First-principles data

| Compound | Symmetry | Case | Theory | Remark | Result | measured |
|---|---|---|---|---|---|---|
| CaGa2PbO6 | R-3 | at 3 GPa | DFT (r2SCAN) | - | electron effective mass 0.40 m₀ | - |
| orthorhombic MnCoNi$_{2}$ | Pmmm | -0.5% uniaxial strain along [001] | MEAM (force field) | - | E$_{strained}$ − E$_{unstrained}$ 0.175 meV/atom; uniaxial normal stress (compression negative) -1.000 GPa | - |
| Nb4C3Hf | P63/mmc | - | PET-OMat-S (machine-learned potential) | without LO-TO splitting | highest Γ-point phonon frequency 625 cm^-1 | - |
| monoclinic V$_{3}$Se$_{4}$ | C2/m | +1% biaxial strain in the (001) plane | DFT-PBEsol | - | mean atomic volume 17.4 A^3/atom | unstrained V3Se4 (C2/m): volume 18.24 Å³/atom (diffraction) |
| orthorhombic Y$_{2}$FeCo$_{3}$B$_{4}$ | C222 | +2.4% uniaxial strain along [001] | vdW-DF | - | DOS near E$_{F}$ (about ±0.2 eV) 0.419 states/eV per atom; E$_{strained}$ − E$_{unstrained}$ 5.742 meV/atom; uniaxial normal stress (compression negative) 6.412 GPa | - |
| purple plague (AuAl2) | Fm-3m | at 4 GPa | DFT-PBE | - | DOS near E$_{F}$ (about ±0.2 eV) 0.289 states/eV per atom; average v$_{F}$ 11.26 10⁵ m/s | - |
| tetragonal ordered HfGe$_{0.5}$Si$_{0.5}$O$_{4}$ | I$\bar{4}$ | +2% biaxial strain in the (100) plane | HSE06@PBE | - | calculated bandgap energy 6.13 eV | - |
| Ba2HfPbO6 | P4/mmm | - | DFT-PBEsol | - | crystallographic density D$_{x}$ 8.373 g/cm^3; average nearest-neighbor distance 2.265 Å; length of lattice vector a 4.220 Å; lattice constant c 8.421 Å; Hf-site bond length averaged over the 6 nearest neighbours 2.092 Å | - |
| tetragonal Nb$_{2}$VGe$_{2}$ | P4/mbm | - | DFT-PBE | - | length of lattice vector a 6.672 Å; lattice constant c 3.639 Å | - |
| rhombohedral CuCrS$_{2}$ (copper chromium disulfide) | R3m | +1% biaxial strain in the (0001) plane | DFT (LDA) | doubtful: the gap is so narrow that the bands may be crossed or inverted | calculated bandgap energy 0.07 eV | CuCrS2 (R3m): band gap 0.83 eV (nanostructure, UV-vis-NIR absorption) |
| tetragonal Ba$_{3}$HfTi$_{2}$O$_{9}$ | P4/mmm | at 9 GPa | DFT-PBEsol | - | mean atomic volume 12.6 A^3/atom | - |
| trigonal ordered Ga$_{0.75}$Al$_{0.25}$P | P3m1 | on the lattice of Ga3AlAs4 | HSE06@PBE | - | calculated bandgap energy 1.77 eV | - |